## ordered ZnSiAs1.5P0.5 [C2], free carriers (electrons)
r2SCAN + spin-orbit coupling results
Seebeck coefficient at 600 K and a carrier concentration of 1e+18 cm⁻³: -585 μV/K
Seebeck coefficient at 600 K and a carrier concentration of 1e+19 cm⁻³: -388 μV/K
Seebeck coefficient at 600 K and a carrier concentration of 1e+20 cm⁻³: -202 μV/K
Seebeck coefficient at 600 K and a carrier concentration of 1e+21 cm⁻³: -80 μV/K

## Cr(BF4)F [C2/c]
r2SCAN+U and HSE06 results
ε_inf: 1.87
ε_ionic: 1.83
n: 1.37
optical birefringence: 0.044
electronic zero-frequency reflectivity R(0): 0.024
αe: 5.17 Å³ per formula unit

## Cu2SiTe2Se [Cmc21], free carriers (electrons)
HSE06 + spin-orbit coupling results
Seebeck coefficient at 900 K and a carrier concentration of 1e+18 cm⁻³: -492 μV/K
Seebeck coefficient at 900 K and a carrier concentration of 1e+19 cm⁻³: -463 μV/K
Seebeck coefficient at 900 K and a carrier concentration of 1e+20 cm⁻³: -272 μV/K
Seebeck coefficient at 900 K and a carrier concentration of 1e+21 cm⁻³: -104 μV/K

## AuAl5S8 [F-43m]
r2SCAN results
vibrational frequency with the highest IR intensity: 364 1/cm
integrated IR intensity (strongest peak): 5939 km/mol
total infrared intensity: 8515 km/mol
maximum polar LO phonon wavenumber: 477 1/cm

## MnSnRuO6 [P42nm]
PBEsol+U results
remark: signs depend on the cell's orientation
piezoelectric constant e15: -0.17 C m⁻²
piezoelectric constant e31: -0.13 C m⁻²
piezoelectric constant e33: -0.16 C m⁻²

## Ba3Pt2O9 [R-3c]
r2SCAN results
average phonon frequency: 289 1/cm
Debye temperature from the mean lattice vibrational frequency: 555 K
widest phononic band gap: 54 1/cm
phonon zero-point energy EZP: 53.8 meV atom⁻¹
cV(298 K): 0.303 kJ/(kg K)

## Cu2InBSe4 [I-4]
r2SCAN results
per-axis rms displacement of Cu atoms from equilibrium at 0 K: 0.053 Å
per-axis rms displacement of In atoms from equilibrium at 0 K: 0.040 Å
per-axis rms displacement of B atoms from equilibrium at 0 K: 0.061 Å
per-axis rms displacement of Se atoms from equilibrium at 0 K: 0.041 Å

## LaAs2P [Pm], free carriers (electrons)
HSE06 + spin-orbit coupling results
maximum PF/τ at 600 K with a Seebeck coefficient of at least 100 μV/K in magnitude: 11 ×10¹⁰ W/(m K² s)

## Li2B2Se5 [C2/c]
r2SCAN results
static dielectric constant ε0: 9

## ordered Ga0.5Al0.5N [P3m1]
r2SCAN results
remark: signs depend on the cell's orientation
piezoelectric charge constant (d15): -2.9 pC/N
piezoelectric charge constant (d22): 0.2 pC/N
piezoelectric charge constant (d31): -1.6 pC/N
piezoelectric charge constant (d33): 3.3 pC/N

## SrV3O8 [C2/m]
r2SCAN+U results
remark: has imaginary modes
maximum imaginary frequency in the phonon spectrum (given as negative): -58 1/cm
maximum phonon frequency: 994 1/cm
maximum longitudinal phonon frequency at the Gamma point: 985 1/cm

## ZrAs2O7 [C2/c], p-type carriers
r2SCAN + spin-orbit coupling results
maximum power factor divided by relaxation time at 300 K: 7.1 ×10¹⁰ W/(m K² s)
maximum power factor divided by relaxation time at 600 K: 10 ×10¹⁰ W/(m K² s)
maximum power factor divided by relaxation time at 900 K: 12 ×10¹⁰ W/(m K² s)

## K2NiF4-type Ba2ZrS4, p-type carriers
HSE06 + spin-orbit coupling results
maximum power factor divided by relaxation time at 300 K: 16 ×10¹⁰ W/(m K² s)
maximum power factor divided by relaxation time at 600 K: 36 ×10¹⁰ W/(m K² s)
maximum power factor divided by relaxation time at 900 K: 50 ×10¹⁰ W/(m K² s)

## CaLa2Ta2N6 [I4/mmm], free carriers (electrons)
HSE06 + spin-orbit coupling results
Seebeck coefficient at 600 K and a carrier concentration of 1e+18 cm⁻³: -513 μV/K
Seebeck coefficient at 600 K and a carrier concentration of 1e+19 cm⁻³: -319 μV/K
Seebeck coefficient at 600 K and a carrier concentration of 1e+20 cm⁻³: -156 μV/K
Seebeck coefficient at 600 K and a carrier concentration of 1e+21 cm⁻³: -56 μV/K

## ZnTe [F-43m]
r2SCAN+rVV10 results
maximum phonon frequency: 207 1/cm
maximum longitudinal phonon frequency at the Gamma point: 207 1/cm
average phonon frequency: 129 1/cm
Debye temperature from the mean lattice vibrational frequency: 247 K
widest phononic band gap: 19 1/cm
phonon zero-point energy EZP: 24.0 meV atom⁻¹
lab value: zone-centre LO phonon 210 cm⁻¹ (zincblende, 298 K), Debye temperature 225 K (from low-temperature elastic constants, on a single crystal)

## Ba3CaMo2O9 [C2], 300 K
r2SCAN+U results
median MFP of heat-carrying phonons: 16 nm
v_median of heat-carrying phonons: 2.6 km s⁻¹
median lifetime of heat-carrying phonons: 6.0 ps